Calculated properties

| crystal | space group | case | functional | remark | highest Γ-point phonon frequency [cm^-1] | measured |
|---|---|---|---|---|---|---|
| AlSn | P-6m2, no. 187 | - | PBE | without LO-TO splitting | 221 | - |
| Heusler TiFe$_2$Sn | Fm-3m, no. 225 | -2.4% biaxial strain parallel to (001), zero out-of-plane strain | r²SCAN | without LO-TO splitting | 306 | - |
| IrCu$_2$ | P-3m1, no. 164 | - | PET-OMat-S (machine-learned potential) | without LO-TO splitting | 239 | - |
| SnSiC2 | P3m1 | on the lattice of PbSiC2 | PBEsol | without LO-TO splitting | 765 | - |
| B$_5$N$_2$Sb$_2$As | C2, no. 5 | - | PET-MAD-S 1.6 (machine-learned potential) | without LO-TO splitting | 864 | - |
| Ga$_2$SiTe | P3m1, no. 156 | - | PET-OMat-S+D3(BJ) (machine-learned potential) | without LO-TO splitting | 370 | - |
| ordered HgSe$_{0.4}$Te$_{0.6}$ | R3m, no. 160 | - | PBE | without LO-TO splitting | 151 | - |
| Ga$_2$SeTe$_2$ | - | sheet | CHGNet 0.3.0 (machine-learned potential) | without LO-TO splitting | 212 | - |
| Co$_3$Ag | Imm2, no. 44 | - | MACE-MPA-0 (machine-learned potential) | without LO-TO splitting | 242 | - |
| scheelite-type NaO$_4$I | I4$_1$/a, no. 88 | biaxially strained by -1.5% in the (001) plane | PBE | without LO-TO splitting | 801 | unstrained NaO4I (I41/a): highest zone-centre phonon 847.3 cm⁻¹ (powder, 293 K, Raman) |
| Sr2HgH6 | I4/mmm | - | PET-OMAD-S (machine-learned potential) | without LO-TO splitting | 1371 | - |
| α-cristobalite SiO$_2$ | P4$_1$2$_1$2, no. 92 | sheared by +2.25% between the [110] and [001] axes | r²SCAN | without LO-TO splitting | 1199 | unstrained SiO2 (P41212): highest zone-centre phonon 1196 cm⁻¹ (powder, infrared spectroscopy) |
| Ca$_3$Zn$_2$O$_5$ | R-3m, no. 166 | - | MACE-MPA-0 (machine-learned potential) | without LO-TO splitting | 528 | - |
| LiRh2As | Fm-3m | at 12 GPa | r²SCAN | without LO-TO splitting | 470 | - |
| TaAs | P-6m2, no. 187 | - | PBE | without LO-TO splitting | 241 | TaAs (non-centrosymmetric body-centred tetragonal, I41md): highest zone-centre phonon 260.9 cm⁻¹ (single crystal, 300 K, polarized Raman scattering) |
| ZB GaAs | - | uniaxial strain ε = -1% along [111] | vdW-DF-cx | without LO-TO splitting | 266 | unstrained GaAs (F-43m): highest zone-centre phonon 268.2 cm⁻¹ (far-infrared ellipsometry) |